DFT results

Formula & Space group & Method & Remark & E_form [eV atom⁻¹] & observed \\
\hline
β-cadmium tellurite & - & MS2 & - & -1.16 & CdTeO3 (phase not stated): formation enthalpy -645.6 kJ/mol, or -1.338 eV/atom (crystalline) \\
spinel nickel chromite & Fd3̄m & r2SCAN+D3 & D3 may have made this false & -2.06 & formation enthalpy -1375.7 kJ/mol (cubic, 298 K) \\
PbVO₃Cl & Pnma & r2SCANh & - & -2.09 & - \\
V₂GeC MAX phase & - & BEEF-vdW & - & -0.45 & - \\
LiLuF4 & I41/a & vdW-DF2 & - & -4.03 & - \\
half-Heusler HfPdSn & - & HSE06, corrected for spin-orbit coupling & - & -0.86 & - \\
alpha-thorium dicarbide & C2/c & HSE06, corrected for spin-orbit coupling & - & -0.30 & formation enthalpy -117.2 kJ/mol (monoclinic, 298 K) \\
C14 HfMn₂ & - & HSE06, corrected for spin-orbit coupling & - & 0.00 & formation enthalpy -61 kJ/mol (give or take 0.021, by direct synthesis calorimetry) \\